{"formula": "SnS2", "sg": "I-42d", "case": "+2.4% biaxial strain in the (001) plane", "xc": "DFT (PBE)", "lowest optical phonon at the zone centre (negative if imaginary) [cm⁻¹]": 65.07, "mean electronic relative permittivity": 5.102, "experimental value": "unstrained SnS2 (P-3m1): electronic permittivity 5.7 (along c)"}
{"formula": "hexagonal K6ZnTe4", "sg": "P63mc", "case": "biaxial ε_∥ = -2%, (0001) plane", "xc": "HSE06@PBE", "calculated band gap [eV]": 2.43}
{"formula": "K4SnO4", "sg": "P-1", "case": "-1% biaxial strain in the (001) plane", "xc": "MACE-MPA-0 (machine-learned potential)", "energy relative to the unstrained cell [meV/atom]": 0.685, "mean in-plane stress, positive in tension [GPa]": -0.521}
{"formula": "ZrPtS2Se2", "case": "sheet, -0.75% biaxial strain in its plane", "xc": "DFT-LDA", "hole mass (harmonic mean over directions) [m_e]": 0.679, "energy relative to the unstrained cell [meV/atom]": 1.139, "mean in-plane stress, positive in tension [N/m]": -0.698}
{"formula": "monoclinic LuYTa2O8", "sg": "P2", "xc": "mBJ", "hole mass (harmonic mean over directions) [m_e]": 2.268}
{"formula": "tetragonal BaPbHf2O6", "sg": "P4/mmm", "xc": "DFT (PBEsol)", "formation energy [eV per atom]": -2.96}
{"formula": "WC-type niobium nitride", "xc": "DFT (PBE)", "density of states within about 0.2 eV of the Fermi level [states/eV per atom]": 0.123}
{"formula": "hexagonal tungsten(VI) oxide", "sg": "P6/mmm", "xc": "WC", "volume [Å³ per atom]": 15.1, "experimental value": "volume 14.99 Å³/atom (diffraction)"}
{"formula": "cubic Cs2NaLaF6", "sg": "Fm-3m", "xc": "DFT (PBE)", "remark": "without LO-TO splitting", "highest zone-center phonon frequency [cm⁻¹]": 435}
{"formula": "rhombohedral Li2MnTa3O8", "sg": "R3m", "xc": "rSCAN", "net magnetic moment [μB per atom]": 0.31}
{"formula": "orthorhombic AlB7N8", "sg": "Fmm2", "case": "P = 2 GPa", "xc": "r2SCAN+D3(BJ)", "lattice constant a [Å]": 5.163, "lattice constant b [Å]": 12.37, "lattice constant c [Å]": 8.942, "density [g/cm³]": 2.498, "mean distance to the nearest neighbour [Å]": 1.468, "shortest distance from Al to its first shell of neighbours [Å]": 1.648}
{"formula": "orthorhombic lithium tellurite", "sg": "Cmm2", "xc": "PBE+D4", "hole mass (harmonic mean over directions) [m_e]": 1.263}
{"formula": "trigonal Au9Ag2PdIn3", "sg": "P3m1", "xc": "MACE-MPA-0 (machine-learned potential)", "volume [Å³ per atom]": 21.2}
{"formula": "In2SeS", "sg": "P-3m1", "case": "-3% biaxial strain in the (0001) plane", "xc": "PBE+D2", "calculated band gap [eV]": 1.05}
{"formula": "cubic VPtSi", "sg": "F-43m", "xc": "SevenNet-l3i5 (machine-learned potential)", "formation energy [eV per atom]": -0.46}
{"formula": "tetragonal NbNi9Al2", "sg": "P4/mmm", "case": "+1.5% axial strain in the [100] direction", "xc": "DFT (PBEsol)", "remark": "doubtful", "density of states within about 0.4 eV of the Fermi level [states/eV per atom]": 0.504}
{"formula": "rock-salt TiN", "sg": "Fm-3m", "xc": "DFT (PBE)", "bulk modulus [GPa]": 281, "experimental value": "bulk modulus 288 GPa (rock salt (B1))"}
{"formula": "trigonal ordered Si0.3125Ge0.6875", "sg": "P3m1", "xc": "r2SCAN meta-GGA", "volume [Å³ per atom]": 21.8}
{"formula": "wurtzite magnesium oxide", "sg": "P63mc", "case": "strained +3.6% in shear between [1-100] and [0001]", "xc": "r2SCAN+D4", "lowest optical phonon at the zone centre (negative if imaginary) [cm⁻¹]": 198.0, "mean electronic relative permittivity": 2.819, "long-wavelength refractive index (mean over directions)": 1.679, "experimental value": "unstrained MgO (fcc, Fm-3m): refractive index 1.736 (at 589 nm); unstrained MgO (phase not stated): electronic permittivity 2.95 (optical frequencies)"}
{"formula": "cubic ferroferric oxide", "case": "+2% axial strain in the [001] direction", "xc": "DFT (PBEsol)", "net magnetic moment [μB per atom]": 0.57, "experimental value": "unstrained Fe3O4 (inverse spinel, Fd-3m): saturation moment per atom 0.586 μB (low temperature)"}
{"formula": "tetragonal TiRh", "sg": "P4/mmm", "xc": "DFT (PBE)", "density of states within about 0.2 eV of the Fermi level [states/eV per atom]": 1.238, "mean Fermi velocity [10⁵ m/s]": 3.546}
{"formula": "W3Ni", "sg": "Pm-3m", "xc": "MACE-MPA-0 (machine-learned potential)", "remark": "without LO-TO splitting", "highest zone-center phonon frequency [cm⁻¹]": 155}
{"formula": "6H-silicon carbide", "case": "initial space group P63mc, form 2", "xc": "GW (G0W0@PBE)", "calculated smallest direct gap [eV]": 4.056, "experimental value": "SiC (3C, F-43m): smallest direct gap 6.0 eV (298 K)"}
{"formula": "NbNO", "sg": "I41md", "xc": "GW (G0W0@PBE)", "calculated band gap [eV]": 1.81, "experimental value": "NbNO (P21/c): band gap 2.1 eV (film)"}
{"formula": "CsKHfF6", "sg": "P3m1", "xc": "DFT (PBEsol)", "remark": "without LO-TO splitting", "highest zone-center phonon frequency [cm⁻¹]": 578}
{"formula": "hexagonal Co3Pd", "sg": "P-6m2", "xc": "EAM (force field)", "bulk modulus [GPa]": 178}
{"formula": "rock-salt CaS", "sg": "Fm-3m", "xc": "optB88-vdW", "Poisson's ratio (Hill average)": 0.215, "longitudinal speed of sound in a polycrystal [km/s]": 6.760, "transverse speed of sound in a polycrystal [km/s]": 4.074, "elastic Debye temperature [K]": 470.6}
{"formula": "ordered ZrS0.5Se1.5", "case": "two-dimensional crystal", "xc": "DFT (PBEsol)", "remark": "doubtful", "hole mass (harmonic mean over directions) [m_e]": 1.307}
{"formula": "monoclinic MnFe2CoPd2", "sg": "P2/m", "xc": "DFT (PBE)", "net magnetic moment [μB per atom]": 1.98}
{"formula": "tetragonal molybdenum iron boride", "sg": "P4/mbm", "xc": "SCAN", "density of states within about 0.2 eV of the Fermi level [states/eV per atom]": 0.462, "spin polarisation near the Fermi level [%]": 1.80, "largest spin moment on one atom [μB]": 2.051}
{"formula": "MoNbN2", "sg": "I41/amd", "xc": "DFT-LDA", "remark": "doubtful: it includes the strain energy of another functional's geometry", "formation energy [eV per atom]": -0.95}
{"formula": "CuAu-type copper gallium diselenide", "xc": "DFT-LDA", "density [g/cm³]": 5.764, "mean distance to the nearest neighbour [Å]": 2.368, "experimental value": "CuGaSe2 (chalcopyrite, I-42d): density 5.56 g/cm³"}